Calculations on BaB2C4 [Ama2] with r²SCAN yield a cell volume per atom of 13.3 Å3/atom. Measurements on Hg6Si2O7 (C2/m) find a volume of 16.74 Å³/atom (diffraction). Calculations on edgarbaileyite (Hg6Si2O7) with r²SCAN yield a cell volume per atom of 17.1 Å3/atom. With an optimally tuned hybrid (PBE-based), we obtain for defect chalcopyrite HgGa2Se4 a tuned short-range Fock exchange fraction α of 28.5 % and a quadratic spread of the Wannier function used to tune the functional of 2.67 Å². With isotropic Eliashberg theory in r2SCAN, we obtain for BaTaO3 [Pm-3m] a T_c obtained from the isotropic Eliashberg equations with the r²SCAN functional of 0.0 K. Calculations on GaSn2Br5 [P2_1/c] with HSE06 yield a calculated E_gap of 3.05 eV. With r2SCAN+rVV10, we obtain for Cs3LaI4Br2 [P-4] a ΔE vs. competing phases of 11 meV atom⁻¹. With r²SCAN, we obtain for K2ZrS3 [Cmcm] (no spin) a cell volume per atom of 29.1 Å3/atom. With phonons alone in r2SCAN, at 300 K, we obtain for β-ThSi2 an electron mean free path λ at room temperature (r2SCAN) of 9.4 nm. Calculations on Ba2(BH4)As [R3m] with HSE06 yield a calculated direct gap E_g^dir of 1.63 eV. Calculations on LaPaN2Se [P4mm] with r2SCAN+rVV10 yield a density ρ of 7.25 g/cm^3 and a cohesive energy of the solid of 6.73 eV per atom. With r2SCAN+rVV10, we obtain for PbBi2Se4 [Pnma] a cell volume per atom of 28.5 Å3/atom. With r²SCAN, we obtain for CsVWO6 [Cm] a calculated E_gap of 3.20 eV. With the Bethe-Salpeter equation (on r2SCAN's bands), we obtain for Li2CeBr2Cl4 [C2/m] a Bethe-Salpeter binding energy E_b of the first singlet exciton of 1.332 eV, an energy of the first bright exciton relative to the lowest singlet exciton of 543 meV, a total oscillator strength density of the lowest-lying bright exciton of 0.15 per nm³, an oscillator strength f of the lowest-energy bright exciton, maximized over light polarization of 0.4 per nm³ and an energy of the lowest singlet exciton relative to the lowest triplet of 13.3 meV. Calculations on Lu3In3SnTe7 [R3] with r2SCAN+rVV10 yield a heat of formation of -0.90 eV per atom. Calculations on Cs3Au3P2 [R-3m] with r2SCAN+rVV10 yield a cell volume per atom of 31.2 Å3/atom. With HSE06, we obtain for ordered Cs0.6Na0.4H [I4/mmm] a calculated direct gap E_g^dir of 3.71 eV.